Computed values

In the lab, unstrained CaO (Fm-3m) shows a volume of 13.95 Å³/atom (298 K, diffraction). At the LDA level, CaO (+2% isotropic strain within the (110) plane) shows a volume of 13.5 Å³/atom. According to HSE06, YSO [Cmce, no. 64] has a volume of 16.5 Å³/atom.